Calculated properties

| Compound | Symmetry | System | Functional | Remark | Result | observed |
|---|---|---|---|---|---|---|
| ZnCdSi₂P₄ | I-4 | at 600 K | r2SCAN | - | lattice thermal conductivity 6.8 W/(m K); isotopically pure lattice thermal conductivity 6.9 W/(m K); lattice thermal conductivity in 100 nm grains 2.9 W/(m K); lattice thermal diffusivity 3.5 mm²/s; isochoric heat capacity 1.97 MJ/(m³ K); heat capacity weighted anharmonic linewidth percent of frequency 1.7 | - |
| FeIn(BO3)2 | R-3 | at 600 K | r²SCAN+U | - | lattice thermal conductivity (a) 7.0 W/(m K); lattice thermal conductivity (b) 7.0 W/(m K); lattice thermal conductivity (c) 5.9 W/(m K) | - |
| ZnMgS₂ | Pmc2₁ | - | r2SCAN | - | highest phonon frequency 413 cm-1; highest longitudinal phonon frequency at gamma 413 cm-1; mean phonon frequency 230 cm-1; Debye temperature of the mean phonon frequency 441 K; widest phonon gap 9 cm-1; zero point energy 42.8 meV/atom | - |
| perovskite ScLaO₃ | - | at 300 K | r2SCAN | - | frequency below which heat is carried (50%) 54 cm-1; frequency below which heat is carried (90%) 239 cm-1 | - |
| orthorhombic CuGeO3 | Pmma | - | r²SCAN+rVV10 | without LO-TO splitting | highest zone-center phonon 853 cm⁻¹ | highest zone-centre phonon 880 cm⁻¹ (orthorhombic, powder, 300 K, FT-Raman spectroscopy) |
| ZrCoSbO₆ | P4₂nm | - | r²SCAN+U | - | mean phonon frequency (Co) 228 cm-1; mean phonon frequency (Zr) 210 cm-1; mean phonon frequency (Sb) 234 cm-1; mean phonon frequency (O) 446 cm-1 | - |
| Ba₂PdP₂O₈ | C2/m | at 600 K | r2SCAN | - | median free path (heat carriers) 16 nm; median speed (heat carriers) 2.5 km/s; median lifetime (heat carriers) 5.6 ps | - |
| CuTb₂Ge₄O₁₂ | P-1 | at 600 K | r2SCAN | - | lattice thermal conductivity (a) 2.0 W/(m K); lattice thermal conductivity (b) 2.2 W/(m K); lattice thermal conductivity (c) 2.0 W/(m K) | - |
| SnGa₄S₇ | Pc | - | r2SCAN | signs depend on the cell's orientation | Pockels coefficient (r21) 1.27 pm/V; Pockels coefficient (r53) -1.14 pm/V; Pockels coefficient (r42) 0.98 pm/V; Pockels coefficient (r62) 0.23 pm/V | - |
| Ta₂NiO₆ | P321 | at 300 K | r²SCAN+U | - | median free path (heat carriers) 89 nm; median speed (heat carriers) 3.0 km/s; median lifetime (heat carriers) 27 ps | - |
| Hf₂CsBr₉ | P2/c | - | r²SCAN and r²SCAN+rVV10 | - | electronic permittivity 3.53; ionic permittivity 2.57; refractive index 1.88; birefringence 0.051; reflectance below the gap 0.093; electronic polarisability 43.3 Å³ per formula unit | - |
| BaKPO₄ | Pnma | at 300 K | r2SCAN | - | lattice thermal conductivity within one 100 nm grain (a) 1.1 W/(m K); lattice thermal conductivity within one 100 nm grain (b) 1.1 W/(m K); lattice thermal conductivity within one 100 nm grain (c) 0.93 W/(m K) | - |
| ThPSe | P4/nmm | - | r²SCAN+SOC | The undoped crystal's own electrons and holes change the coefficient by 10 μV/K or more up to 10²⁰ per cm³ at 300 K, up to 10²¹ at 600 K and up to 10²¹ at 900 K, and the second set's often at heavier doping and lower temperature too. Those values hang on the overlap, and on giving electrons and holes the same relaxation time. r2SCAN can close a real gap | undoped carriers of each sign (300 K) 3.2e+21 per cm³; undoped carriers of each sign (600 K) 3.2e+21 per cm³; undoped carriers of each sign (900 K) 3.3e+21 per cm³ | - |
| Ga₄CaSrO₈ | Imm2 | - | r2SCAN | signs depend on the cell's orientation | Pockels coefficient (r51) -1.39 pm/V; Pockels coefficient (r13) -1.23 pm/V; Pockels coefficient (r42) -1.20 pm/V; Pockels coefficient (r23) -0.86 pm/V; Pockels coefficient (r33) 0.76 pm/V | - |
| RbSm2Ag3Se5 | Cmcm | - | r²SCAN+rVV10 | - | vibrational free energy (50 K) 19 meV/atom; vibrational free energy (100 K) 12 meV/atom; vibrational free energy (200 K) -17 meV/atom; vibrational free energy (298 K) -57 meV/atom; vibrational free energy (600 K) -224 meV/atom; vibrational free energy (1000 K) -507 meV/atom | - |
| Sc4SbTe3 | I4/mmm | - | PBEsol+SOC | - | resistivity rise at 300 K 0.35 % per K; resistivity at 77 K 6.9 μΩ cm; resistivity of 8nm wire along best of three axes at 300 K 43 μΩ cm; current weighted mean free path at 300 K 4.1 nm; Drude lifetime at 300 K 7.2 fs; electronic thermal conductivity by Wiedemann Franz at 300 K 19 W/(m K) | - |
| Ag2ZnSiO4 | Pc | electrons | HSE06+SOC | - | Seebeck coefficient at 600 K (doping 1e+18 per cm³) -456 μV/K; Seebeck coefficient at 600 K (doping 1e+19 per cm³) -262 μV/K; Seebeck coefficient at 600 K (doping 1e+20 per cm³) -99 μV/K | - |
| NiLaSb | F-43m | - | r2SCAN | - | rms displacement along one axis at 298 K (La) 0.081 Å; rms displacement along one axis at 298 K (Ni) 0.129 Å; rms displacement along one axis at 298 K (Sb) 0.084 Å | - |
| Ga₂Ca₅N₄ | Cmce | - | r2SCAN | - | rms displacement along one axis at 0 K (Ca) 0.049 Å; rms displacement along one axis at 0 K (Ga) 0.043 Å; rms displacement along one axis at 0 K (N) 0.058 Å | - |
| LaNb3O9 | P21/m | holes | HSE06+SOC | The holes are so heavy that they may hop rather than move in bands, which the calculation assumes | Seebeck coefficient at 600 K (doping 1e+18 per cm³) 840 μV/K; Seebeck coefficient at 600 K (doping 1e+19 per cm³) 642 μV/K; Seebeck coefficient at 600 K (doping 1e+20 per cm³) 444 μV/K; Seebeck coefficient at 600 K (doping 1e+21 per cm³) 248 μV/K | - |
| Ag₂B₂SeS₃ | C2 | p-type transport | r²SCAN+SOC | - | highest power factor over relaxation time (300 K) 23 ×10¹⁰ W/(m K² s); highest power factor over relaxation time (600 K) 56 ×10¹⁰ W/(m K² s); highest power factor over relaxation time (900 K) 77 ×10¹⁰ W/(m K² s) | - |
| CrCuS₂ | R3m | - | r²SCAN and PBEsol+U | - | largest shear thickness coupling k2 0.3 %; largest clamped film e31f 0.22 C/m²; largest harvesting figure 0.3 GPa | - |
| ErPdAl | Pnma | - | r2SCAN | - | phonon energy below which half of the resistivity at 77 K lies 10 meV | - |
| Au₂O₃ | Fdd2 | at 600 K | r2SCAN | - | lattice thermal conductivity 15 W/(m K); isotopically pure lattice thermal conductivity 16 W/(m K); lattice thermal conductivity in 100 nm grains 8.7 W/(m K); lattice thermal diffusivity 5.3 mm²/s; isochoric heat capacity 2.90 MJ/(m³ K); heat capacity weighted anharmonic linewidth percent of frequency 1.6 | - |